{"formula": "Pt2Mo-type VNi2", "sg": "Immm", "case": "+3.6% biaxial strain in the (001) plane", "xc": "HISS", "calculated bandgap [eV]": 0.00}
{"formula": "Ni7V", "sg": "Fm-3m", "case": "(001)-plane biaxial strain: +3%, cell clamped out of plane", "xc": "PBEsol", "average nearest-neighbor distance [Å]": 2.500, "shortest Ni–X distance (X in the first shell) [Å]": 2.500, "maximum distance from Ni to its first-shell neighbors [Å]": 2.537}
{"formula": "Zn2AgLa", "sg": "Fm-3m", "xc": "HSE06", "cell volume per atom [Å3/atom]": 21.1}
{"formula": "Ge3Si", "sg": "P21/m", "case": "+1% biaxial strain in the (001) plane", "xc": "GFN1-xTB (tight binding)", "strain energy [meV/atom]": 2.046, "avg. in-plane stress (+ = tension) [GPa]": 1.371}
{"formula": "Sn5CdO6", "case": "2D slab", "xc": "PBEsol", "calculated minimum vertical band gap [eV]": 1.587}
{"formula": "Mn4MgSeTe4", "sg": "R3m", "xc": "LDA", "max. atomic spin moment ms [Bohr magnetons]": 4.722}
{"formula": "MnCs2F6", "sg": "P-3m1", "xc": "HSE06", "max. atomic spin moment ms [Bohr magnetons]": 2.896, "optical transition energy (median) [eV]": 14.99}
{"formula": "Hg4Mg2SSe5", "sg": "P3m1", "case": "under biaxial strain of -2% in the (0001) plane", "xc": "PBEsol", "strain energy [meV/atom]": 5.707, "avg. in-plane stress (+ = tension) [GPa]": -1.645}
{"formula": "ZnN6", "sg": "C2", "xc": "HSE06", "calculated minimum vertical band gap [eV]": 5.206, "directional harmonic mean hole mass ⟨1/mh*⟩⁻¹ [mₑ]": 1.862}
{"formula": "HfPd3Te2Se6", "sg": "P1", "xc": "PET-OMAD-S (machine-learned potential)", "lowest Γ-point phonon frequency excluding acoustic modes (imaginary reported as negative) [cm⁻¹]": 28.51}
{"formula": "Pd2InBi3", "sg": "Amm2", "xc": "SOGGA", "calculated bandgap [eV]": 0.00}
{"formula": "Pb2Sr3Ba3SbGe3", "sg": "C2", "xc": "PBEsol", "ΔEf [eV per atom]": -0.65}
{"formula": "WTiS2Se2", "sg": "P-3m1", "case": "in the unit cell of NbWS2Se2", "xc": "rVV10", "density of states N(E) averaged over approximately EF ± 0.4 eV [states/eV per atom]": 0.306, "VRH shear modulus G [GPa]": 24.52, "Young's modulus (Voigt–Reuss–Hill average) [GPa]": 62.80, "second-order elastic constant C11 [GPa]": 157.6, "second-order elastic constant C12 [GPa]": 48.85, "second-order elastic constant C13 [GPa]": 10.77}
{"formula": "FeCaSrGeO6", "sg": "I-4m2", "xc": "TM", "magnetization M [Bohr magnetons per atom]": 0.40}
{"formula": "YAuO2", "sg": "R-3m", "xc": "LDA", "remark": "doubtful", "directional harmonic mean hole mass ⟨1/mh*⟩⁻¹ [mₑ]": 0.529}
{"formula": "AlGa2B2N5", "sg": "Imm2", "case": "under +3.6% shear between [010] and [001]", "xc": "r²SCAN", "average nearest-neighbor distance [Å]": 1.689, "shortest Ga–X distance (X in the first shell) [Å]": 1.898, "maximum distance from Ga to its first-shell neighbors [Å]": 1.941}
{"formula": "RhSrNaF6", "sg": "P312", "case": "under biaxial strain of +0.8% in the (0001) plane", "xc": "PBEsol", "remark": "doubtful", "average electron effective mass [mₑ]": 4.49}
{"formula": "Cs3Rb2CuBiSb", "sg": "R3m", "case": "at 2 GPa", "xc": "HSE06", "relative volume change [%]": -11.03}
{"formula": "ordered Sn0.5Ge0.5", "sg": "Amm2", "xc": "AM05", "calculated bandgap [eV]": 0.00}
{"formula": "C7H5BrSe2", "sg": "P2_1", "xc": "r²SCAN", "average electron effective mass [mₑ]": 2.38}
{"formula": "Li4HF3", "sg": "Pm-3m", "xc": "PBEsol", "bulk modulus B [GPa]": 62}
{"formula": "W3NbSe8", "sg": "Imm2", "xc": "r²SCAN+D3(BJ)", "density of states N(E) averaged over approximately EF ± 0.4 eV [states/eV per atom]": 0.261}
{"formula": "Hf3Si4C2Ge5", "sg": "R3m", "xc": "TASK", "density of states N(E) averaged over approximately EF ± 0.4 eV [states/eV per atom]": 0.359}
{"formula": "PtSnVSe6", "sg": "Cm", "case": "AFM, alternating (010) planes", "xc": "r²SCAN+D3(BJ)", "remark": "doubtful: it includes the strain energy of another functional's geometry", "energy relative to the ferromagnetically initialized configuration [meV per V atom]": 6.57}
{"formula": "TiNiSi-type CoMnGe", "case": "under +2.25% shear between [100] and [001]", "xc": "SOGGA", "magnetization M [Bohr magnetons per atom]": 1.20, "measured": "unstrained CoMnGe (Pnma): net moment = 1.29 μB/atom"}
{"formula": "InCu6Y6Ge2", "sg": "C2/m", "case": "15 GPa", "xc": "r²SCAN", "density of states N(E) averaged over approximately EF ± 0.4 eV [states/eV per atom]": 0.550}
{"formula": "Ag4RhSc5", "sg": "P4/mmm", "case": "in the unit cell of Sc5RhZn4", "xc": "r²SCAN", "density of states N(E) averaged over approximately EF ± 0.2 eV [states/eV per atom]": 0.686}
{"formula": "PtTiGe", "sg": "P4/nmm", "case": "under biaxial strain of +0.75% in the (001) plane", "xc": "PBEsol", "cell volume per atom [Å3/atom]": 18.3}
{"formula": "In2NbVO8", "sg": "P2", "xc": "LAK", "remark": "doubtful", "directional harmonic mean hole mass ⟨1/mh*⟩⁻¹ [mₑ]": 1.389}
{"formula": "YLu2TaO7", "sg": "Cmcm", "case": "+2.25% biaxial strain in the (001) plane", "xc": "PBEsol", "cell volume per atom [Å3/atom]": 13.0}
{"formula": "InPt6Sb", "sg": "P4/mmm", "case": "in the unit cell of Ni6InSb", "xc": "r²SCAN", "average nearest-neighbor distance [Å]": 2.607, "Pt-site bond length averaged over the 12 nearest neighbours [Å]": 2.609}
{"formula": "ZnSiCl6", "sg": "R-3", "xc": "PET-MAD-S 1.6 (machine-learned potential)", "second-order elastic constant C44 [GPa]": 24.15, "Poisson's ratio from the Hill-averaged bulk and shear moduli": 0.247, "longitudinal wave velocity of the polycrystalline aggregate [km/s]": 4.918, "polycrystalline shear wave velocity [km/s]": 2.849, "elastic Debye temperature θD [K]": 344.7}